Calculated properties

crystal	space group	system	observed	functional	remark	result
monoclinic ordered In$_{0.8}$Al$_{0.2}$P	Cm, no. 8	uniaxially strained by -0.75% along [010]	-	DFT-PBEsol	-	hole mass (harmonic mean over directions) 0.176 m_e; energy relative to the unstrained cell 0.414 meV/atom; uniaxial stress, positive in tension -0.711 GPa
InSbSeTe$_2$	-	two-dimensional crystal, both in-plane lattice constants changed by +6%	-	HSE06@PBE	doubtful	electron affinity 5.15 eV
AgCu3O2	R-3m	-	-	MACE-MPA-0+D3(BJ) (machine-learned potential)	-	energy of formation -0.35 eV per atom
gamma-CuBr	F-43m, no. 216	-1% (111) biaxial strain	-	DFT-PBE	doubtful	mean in-plane stress, positive in tension -0.605 GPa
Fe7Ni	C2/m	-0.8% uniaxial strain along [100]	-	DFT-PBE	-	calculated band gap 0.00 eV
YGa3O6	R3	-3% biaxial strain in the (0001) plane	-	HSE06@PBE	-	calculated smallest direct gap 4.672 eV
tetragonal CrNbO$_4$	I-4m2, no. 119	+1% (001) biaxial strain	unstrained CrNbO4 (alloy, P42/mnm): band gap 2.39 eV (UV-vis diffuse reflectance)	revTPSS	-	calculated band gap 0.00 eV
Sn2Si7C	P1	+2.4% biaxial strain in the (001) plane	-	DFT-r2SCAN	-	volume 20.9 Å³ per atom
Na4SSe	P4/mmm	-2% biaxial strain in the (001) plane	-	DFT-PBEsol	-	volume 23.6 Å³ per atom
monoclinic CoAgCu$_2$	C2/m, no. 12	-	-	DFT-PBE	-	density of states within about 0.2 eV of the Fermi level 0.859 states/eV per atom; mean Fermi velocity 3.000 10⁵ m/s; spin polarisation near the Fermi level -60.35 %; largest spin moment on one atom 1.593 μB
triclinic MoTe$_4$Br	P-1, no. 2	pressurized to 4 GPa	-	PBE+D3(BJ)	-	mean electron mass 0.24 electron masses
CaH$_2$O$_2$	-	two-dimensional crystal, both in-plane lattice constants changed by +3%	-	DFT-r2SCAN	-	energy relative to the unstrained cell 6.979 meV/atom; mean in-plane stress, positive in tension 1.813 N/m
monoclinic CoIrNi$_2$Ge$_4$	Pm, no. 6	-	-	DFT-PBEsol	-	volume 13.7 Å³ per atom
trigonal Hf$_2$GeSiO$_8$	P3m1, no. 156	-	-	MACE-MPA-0 (machine-learned potential)	without LO-TO splitting	top optical phonon 1024 cm⁻¹
lead-tin yellow type I (Pb$_2$SnO$_4$)	P4$_2$/mbc, no. 135	-	-	HSE06@PBE	-	calculated smallest direct gap 3.188 eV
HfNbGe2Si2	C2	-	-	DFT-PBE	-	volume 16.3 Å³ per atom
monoclinic Sn$_2$Ge$_3$SiN$_8$	C2, no. 5	+2.4% (001) biaxial strain	-	DFT-PBE	-	lattice constant a 10.23 Å; lattice constant b 7.124 Å; lattice constant c 7.090 Å; density 5.493 g/cm³; mean distance to the nearest neighbour 1.865 Å; shortest distance from Si to its first shell of neighbours 1.784 Å
Zr2CN	Fmmm	-	-	DFT (LDA)	-	density of states within about 0.4 eV of the Fermi level 0.236 states/eV per atom
TiWO5	I4mm	-	-	DFT (LDA)	doubtful	hole mass (harmonic mean over directions) 1.419 m_e
trigonal CuNiSe$_2$	P3m1, no. 156	-2% (0001) biaxial strain	-	DFT-r2SCAN	-	volume 17.9 Å³ per atom
zircon-type YAsO$_4$	I4$_1$/amd, no. 141	-	volume 12.40 Å³/atom (diffraction)	PET-MAD-S 1.6+D3(BJ) (machine-learned potential)	-	volume 13.0 Å³ per atom
tetragonal TiMo$_3$Co$_8$	P-4m2, no. 115	+1% (001) biaxial strain	-	PET-OMat-S (machine-learned potential)	-	energy relative to the unstrained cell 2.719 meV/atom; mean in-plane stress, positive in tension 3.552 GPa
WReS$_3$Se	-	two-dimensional crystal	-	r2SCAN+rVV10	-	density of states within about 0.2 eV of the Fermi level 0.456 states/eV per atom
CdZn2SeTe2	Cm	-2.4% biaxial strain in the (010) plane	-	PBE0@PBE	-	calculated band gap 2.31 eV
trigonal In$_3$AlGa$_2$N$_6$	P31m, no. 157	uniaxially strained by -1.5% along [0001]	-	MACE-MPA-0 (machine-learned potential)	-	energy relative to the unstrained cell 2.481 meV/atom; uniaxial stress, positive in tension -3.861 GPa
tetragonal ordered Hf$_{0.25}$Zr$_{0.75}$O$_2$	P-4m2, no. 115	uniaxially strained by +2.4% along [110]	-	PET-OMat-S (machine-learned potential)	-	energy relative to the unstrained cell 7.933 meV/atom; uniaxial stress, positive in tension 9.193 GPa
orthorhombic Ti$_3$SnO$_4$	Imm2, no. 44	-	-	GFN1-xTB (tight binding)	doubtful: it relaxed to a cell whose proportions differ from the given one's by over 8%	density of states within about 0.2 eV of the Fermi level 1.271 states/eV per atom
tetragonal Ni$_2$Zn$_2$SbAs	P4mm, no. 99	uniaxially strained by -1.5% along [001]	-	DFT-PBEsol	-	lattice constant a 3.587 Å; lattice constant c 6.766 Å; density 8.485 g/cm³; mean distance to the nearest neighbour 2.514 Å; shortest distance from As to its first shell of neighbours 2.523 Å; longest distance from As to its first shell of neighbours 2.610 Å
hexagonal TiO$_2$	P6$_2$22, no. 180	-	TiO2 (rutile, P42/mnm): shear modulus 113.1 GPa; TiO2 (tetragonal): Young's modulus 283 GPa	DFT-PBEsol	-	shear modulus (Hill average) 13.22 GPa; Young's modulus (Hill average) 37.57 GPa; elastic constant C11 101.5 GPa; elastic constant C12 62.07 GPa; elastic constant C13 71.18 GPa
Mg2Hg6SeSTe6	R3m, #160	-	-	PET-OMat-S (machine-learned potential)	-	lowest optical phonon at the zone centre (negative if imaginary) 12.40 cm⁻¹
Ga2Al2NP3	Cm	-	-	DFT-PBE	-	energy of formation -0.52 eV per atom
4H-Cu	-	-	-	GFN1-xTB (tight binding)	-	lowest optical phonon at the zone centre (negative if imaginary) 47.29 cm⁻¹